We ran r²SCAN on In3GaO6 [R3] and found that its compression modulus is 186 GPa.
We ran r²SCAN on LiCd2InSe4 [Pmn21] and found that its ΔEf is -0.91 eV/atom.
We ran derived from Eliashberg theory (on r2SCAN's linear response, with PBEsol's spin-orbit correction) on ThWB4 [Cmmm] and found that its pair-breaking current density in the absence of defects is 0.00 MA/cm².
We ran r²SCAN on Fe3Zn10 [Fmm2] and found that its cell volume per atom is 13.6 A^3/atom.
We ran r²SCAN on MgZrSb [I4/mmm] and found that its cell volume per atom is 23.5 A^3/atom.
When the (011) surface plane of Ca3HgO4 [Pmmn] is calculated with r²SCAN (remark: perhaps lowered by a distortion), the surface formation energy is 0.51 J/m².
When chalcopyrite zinc tin phosphide (temperature: 300, mass of: P, mass: 12.0) is calculated with Boltzmann equation in the hybrid HSE06, with P's mass set to 12, the ⟨κl⟩ (300 K, BTE, HSE06, one element assigned a different mass) is 43.57 W/m-K, the largest eigenvalue of the κl tensor at 300 K (Peierls–Boltzmann equation, HSE06, mass of one species rescaled) is 46.12 W/m-K, the lattice thermal conductivity along the least conductive direction at 300 K (BTE, HSE06, atomic mass of one element changed) is 42.29 W/m-K, the κL,max/κL,min at 300 K (HSE06 phonon BTE, mass of one element altered) is 1.09, the average isotopically pure lattice thermal conductivity at 300 K (BTE, HSE06, atomic mass of one element changed) is 50.10 W/m-K and the average fractional linewidth Γ/ω at T = 300 K from the HSE06 phonon BTE with a fictitious mass for one atomic species is 0.30 %.
When NaInS2 [R-3m] is calculated with r²SCAN, the cell volume per atom is 20.9 A^3/atom. Experiment gives NaInS2 (R-3m) a volume of 20.76 Å³/atom (diffraction).
We ran r2SCAN+rVV10 on the (112) surface plane of W2Si [I4/mcm] and found that its surface formation energy is 2.97 J/m².
We ran r2SCAN, with independent particles on Pd4GeSb [Pnma] and found that its k_film(248 nm) is 1.95 and its refractive index n of the film at 248 nm is 1.85.
We ran r²SCAN on the (110) surface plane of Sr2Mg16In [Cm] and found that its surface formation energy is 0.69 J/m².
We ran DD-RSH-CAM with spin-orbit coupling on HgCd4Te5 [I-4] and found that its calculated lowest direct band-to-band transition energy minus band gap in DD-RSH-CAM is 0.00 eV.
When AgHg2BSe4 [I-42m] is calculated with r²SCAN, the ε∞ (r2SCAN) is 10.49.
When AgZn2InPo4 [I-42m] is calculated with HSE06, the net spin moment is 0.00 Bohr magnetons per atom.
We ran Boltzmann equation in r2SCAN+U+rVV10 on TlMn2Cl6 [P-31m] (temperature: 300) and found that its average phonon linewidth-to-frequency ratio at 300 K from the Boltzmann transport equation with r2SCAN+U is 7.65 % and its relative contribution of phonon coherences to the lattice thermal conductivity at 300 K (BTE, r2SCAN+U) is 39.78 %.
We ran rev-vdW-DF2 on YCCl [C2/m] and found that its net spin moment is 0.00 Bohr magnetons per atom.